Simulation summary

Q: What does DFT (LDA) give for vanadium replacing Ta in WTaTe$_{4}$ [P-6m2] (1 in 4) (remark: doubtful: it includes the strain energy of another functional's geometry)?
A: The substitutional energy is 0.01 eV.

Task: estimate the MEAM (force field) result for 2H-AlN(10-10) (16.3 Å film).
Answer: surface energy σ 1.61 J/m^2

Task: estimate the DFT (r2SCAN) result for the point defect Ta$_\text{W}$ (site 1 of 2) in TiW$_{4}$Ru$_{5}$ [P4/mmm] (12.5% Ta).
Answer: a 2.888 angstrom, c-axis lattice parameter 17.76 angstrom, mean distance between the dopant and its 12 nearest neighbours 2.804 angstrom and relative change in volume per atom 0.577 %

Q: What does HSEsol give for a sheet of SnGe3N2Br2 (remark: doubtful)?
A: The ionization potential (IP) is 5.76 eV.

Q: What does MS2 give for CoAgCuIn [P3m1]?
A: The DOS within ~0.4 eV of E$_{F}$ is 0.486 states/eV per atom, the spin polarization near E$_{F}$ is -24.07 % and the highest spin moment of any atom is 1.804 Bohr magnetons.

When PtAs2 (Pa-3) is measured, the formation enthalpy is -176 kJ/mol (give or take 0.051, at 298 K, from decomposition pressures by torsion effusion).
Q: What does DFT (r2SCAN) give for PtAs$_{2}$ [Pa-3]?
A: The formation energy is -0.61 eV/atom.

Q: What does DFT (PBE) give for a (110) surface slab of TaNi$_{2}$ (about 11 Å thick, with Fe for the outermost Ni)?
A: The average distance from each atom to its closest neighbor is 2.558 angstrom, the out-of-plane distance between the outermost atoms is 9.027 angstrom and the substituent–host NN distance in the slab is 2.537 angstrom.

Task: estimate the DFT (LDA) result for the neutral point defect V$_\text{Mg}$ (site 1 of 2) in Mg$_{2}$SnSiN$_{4}$ [I-4] (32-atom cell).
Answer: calculated max. energy gap near E$_{F}$ 1.301 eV and calculated ε(lowest unoccupied) − ε(highest occupied) 0.046 eV